DFT results

SrPdSb (P-6m2) / DFT-LDA / D(E) averaged from about 0.2 eV below to about 0.2 eV above EF: 0.501 states/eV per atom / average Fermi velocity: 5.877 10⁵ m/s
ordered Hf0.5Ti0.5MoSi2 (Pm) / r2SCAN meta-GGA / average nearest-neighbor distance at the 7-coordinate Hf site: 2.686 Å
InScSSe (R3m) / DFT (PBEsol) / K0: 45 GPa
Pb3GeSSe3 (Cm) / GLLB-SC / electron effective mass: 0.21 m₀
Pb6SnSe7 (R-3m) / r2SCAN meta-GGA (remark: doubtful) / directionally averaged hole effective mass (harmonic mean): 0.122 m₀
Zn2TiSb (I-4m2), on the lattice of ZrZn2Sb / M06-SX / computed band gap: 0.00 eV
Ba6NaCd2In3 (Immm) / DFT (PBEsol) (remark: without LO-TO splitting) / maximum zone-center phonon frequency (no LO-TO splitting): 128 1/cm
LuNbO4 (P21/c) / AM05 / volume per atom: 12.9 A^3/atom
Al2ZnO4 (Cmcm) / DFT (PBEsol) / εs: 16.1 [experiment: Al2ZnO4 (Fd-3m): static permittivity 8.5 (microwave dielectric measurement)]
ordered In0.2Ga0.8P0.4As0.6 (R3m), +1.2% biaxial strain in the (0001) plane / MACE-MPA-0 (machine-learned potential) / volume per atom: 24.1 A^3/atom
GaNb2C (R-3m) / PBEsol+DMFT / maximum long-time d-shell magnetic moment in the paramagnetic phase: 0.079 μ_B / largest instantaneous d-shell magnetic moment: 1.695 μ_B / m*/m_band: 1.073
Mn2CdNAs (Cmcm) / SevenNet-l3i5 (machine-learned potential) (remark: doubtful: it relaxed to a cell whose proportions differ from the given one's by over 8%) / softest optical mode frequency at q = 0 (negative if unstable): 29.06 1/cm
MgCu2SnSSe3 (Cm) / r2SCAN meta-GGA / formation energy: -0.65 eV/atom
AlCd2 (Cmmm), on the lattice of Zn2Al / vdW-DF-C09 / D(E) averaged from about 0.2 eV below to about 0.2 eV above EF: 0.276 states/eV per atom
LiInMn2Sn2 (Imma) / BEEF-vdW (remark: doubtful) / spin polarization near the Fermi level: -23.07 %
HfSrO3 (Cmcm) / HSE06 hybrid DFT / computed smallest direct gap: 5.610 eV [experiment: HfSrO3 (Pnma): band gap 6.1 eV (film, spectroscopic ellipsometry)]
wurtzite CdTe, at 4 GPa / HSEsol / volume per atom: 31.5 A^3/atom [experiment: CdTe (F-43m) at ambient pressure: volume 34.01 Å³/atom (diffraction)]
GaCuAuLa (R3m) / r2SCAN meta-GGA / ab-plane ρ × λ: 10.59 10⁻¹⁶ Ω m² / (ρλ)_c: 30.21 10⁻¹⁶ Ω m²
NbRuCo2 (P4/mmm) / PET-OMat-S (machine-learned potential) / softest optical mode frequency at q = 0 (negative if unstable): 153.7 1/cm
VNIBr3 (P-1) / r2SCANh / computed smallest direct gap: 1.810 eV
ZnPtBa (P63/mmc), +2% uniaxial strain along [11-20], other dimensions held / r2SCAN meta-GGA / average nearest-neighbour interatomic distance: 2.861 Å / distance from platinum to the closest atom in its first coordination shell: 2.582 Å / maximum first-shell bond length around platinum: 2.588 Å
ordered AuGaTe1.5Se0.5 (C2), -3.6% biaxial strain in the (001) plane / DFT (PBEsol) / strain energy Es: 17.33 meV per atom / mean in-plane stress (negative in compression): -2.749 GPa
SrGeF6 (Fm-3m), +1.2% biaxial strain in the (111) plane / rev-vdW-DF2 / strain energy Es: 0.459 meV per atom / mean in-plane stress (negative in compression): 0.403 GPa
1T-VSe2 (P-3m1), +2% uniaxial strain along [0001], other dimensions held / HSE06+D3(BJ) / magnetization M: 0.34 Bohr magnetons per atom
ordered SrS0.5Te0.5 (R-3m) / DFT (PBEsol) / volume per atom: 31.2 A^3/atom
Ag2RuW (Amm2) / DFT (PBEsol) / K0: 151 GPa
ordered FrNaTe0.5Se0.5 (Imma) / PET-MAD-S 1.6 (machine-learned potential) / Hill shear modulus: 6.05 GPa / polycrystalline Young's modulus (Hill): 15.97 GPa / highest Gamma-point phonon wavenumber of the calculated cell: 193.1 1/cm / ΔH_mix relative to FrNaTe (P4/nmm) and FrNaSe (P4/nmm): 9.471 meV per atom / Hill-averaged Poisson ratio: 0.319 / longitudinal sound velocity vl (polycrystalline): 2.116 km s⁻¹
Co2CaSiSb (I4mm), -1.2% biaxial strain in the (001) plane / r2SCAN meta-GGA / computed band gap: 0.00 eV
VZnAgO4 (I-4) / r2SCAN+rVV10 / computed band gap: 2.44 eV
AlBiO3 (Cm) / DFT (PBEsol) / volume per atom: 11.8 A^3/atom
Zn2Pt3Sr (P6/mmm) / SevenNet-0 (machine-learned potential) / Hill shear modulus: 39.49 GPa / polycrystalline Young's modulus (Hill): 107.8 GPa / elastic stiffness constant C11: 188.3 GPa / elastic stiffness constant C12: 106.9 GPa / elastic stiffness constant C13: 99.74 GPa / elastic stiffness constant C33: 209.5 GPa
BaMgAu (P-6m2) / BLYP / softest optical mode frequency at q = 0 (negative if unstable): 54.21 1/cm